At the DFT-r2SCAN level, ZrN [No. 194] shows a bulk modulus of 259 GPa. Measurements on ZrN (Fm-3m) find a bulk modulus of 216 GPa (single crystal, from measured single-crystal elastic constants). At the DFT-PBEsol level, Fe<sub>2</sub>Pd<sub>2</sub>Al [No. 166] shows a bulk modulus of 175 GPa. At the PET-OMAD-S (machine-learned potential) level, rock-salt SrS [No. 225] shows a bulk modulus of 51 GPa. When it is measured, the bulk modulus is 58 GPa. At the DFT-PBEsol level, Ca2WO5 [C2] shows a bulk modulus of 87 GPa. According to PET-OMat-S (machine-learned potential), RuAl5 [P-3m1] has a bulk modulus of 98 GPa. According to DFT-PBEsol, Mg<sub>3</sub>Au<sub>2</sub>Ag [No. 123] has a bulk modulus of 85 GPa. At the MACE-MPA-0+D3(BJ) (machine-learned potential) level, BaPbHfZrO<sub>6</sub> [No. 8] shows a bulk modulus of 142 GPa. At the HSE06+D3(BJ) level, CaCdF<sub>2</sub>Cl<sub>2</sub> [No. 10] (remark: doubtful: this method may have relaxed the cell to another structure than the given one) shows a bulk modulus of 23 GPa.